First-principles data

Within rev-vdW-DF2, AlVTe₂O₈ (space group P2₁/c) is found to have an E_f of -1.95 eV atom⁻¹. Within DFT (r2SCAN), L21 Co₂FeSi is found to have an E_f of -0.42 eV atom⁻¹. Experiment gives it a formation enthalpy of -154 kJ/mol (powder, 298 K, high-temperature direct synthesis calorimetry). gaspéite (nickelous carbonate) was studied in revPBE, where its a-axis lattice constant equals 4.673 angstrom and its c-axis lattice parameter equals 15.151 angstrom. As measured, it has a = 4.609, c = 14.737 Å (gaspeite). α-aluminum oxide hydroxide was studied in optB86b-vdW, where its V/N equals 7.4 Å3/atom. In the lab, it shows a volume of 7.38 Å³/atom (diffraction). rock-salt CsH (space group Fm-3m) was studied in r2SCANh, where its E_f equals -0.26 eV atom⁻¹. In the lab, CsH (Fm-3m) shows a formation enthalpy of -54 kJ/mol (cubic, 298 K). Within PBE0, NaBaP₃O₉ (space group P2₁2₁2₁) is found to have a calculated minimum direct band gap of 8.15 eV. Within HSEsol, marcasite iron ditelluride (space group Pnnm) is found to have a calculated E_g of 1.22 eV. In the lab, FeTe2 (Pnnm) shows a band gap of 0.92 eV (marcasite, polycrystal, thermal gap, from data above 600 K). delafossite palladium cobalt oxide (space group R3̄m) was studied in r2SCAN+D3, where its B_0 equals 235 GPa. In experiments on it, the bulk modulus is 224 GPa (3-layer polytype, powder, high-pressure XRD to 10 GPa). Within DFT (PBEsol), Pb₃BiV₃O₁₂ (space group Cc) is found to have an E_f of -1.97 eV atom⁻¹. zero-dimensional perovskite tetracesium lead hexabromide (geometry: r2SCAN-rVV10) was studied in DD-r2SCANH with spin-orbit coupling, where its calculated minimum direct band gap equals 5.35 eV. In experiments on Cs4PbBr6 (R-3c), the optical gap is 3.94 eV (single crystal, 295 K, optical absorption). α-tetraphosphorus trisulfide was studied in revPBE (remark: it relaxed far from the starting structure), where its V/N equals 59.6 Å3/atom. Experimentally, it has a volume of 24.29 Å³/atom (diffraction). Pb (space group Fm-3m) was studied in MS2, where its B_0 equals 50 GPa. Experimentally, it has a bulk modulus of 46 GPa (fcc).